Compound; Space group; Method; Result; observed
Tl6SI4; P4/mnc; SCAN; ΔEf -0.61 eV atom⁻¹; formation enthalpy -595 kJ/mol, or -0.561 eV per atom (at 298 K, by electromotive force measurements)
spinel Cr2HgS4; -; PBEsol; local spin moment on Cr 2.64 μB; ordered moment 2.71 μB (for Cr, 4.2 K)
NaB3O5; P2_1/c; r2SCAN; volume 11.1 Å3/atom; volume 11.12 Å³/atom (diffraction)
CuCa2O3; Immm; vdW-DF-cx; local spin moment on Cu 0.21 μB; ordered moment 0.09 μB (quasi one-dimensional corner-sharing Cu-O chain structure, single crystal, for Cu, zero-field muon spin relaxation)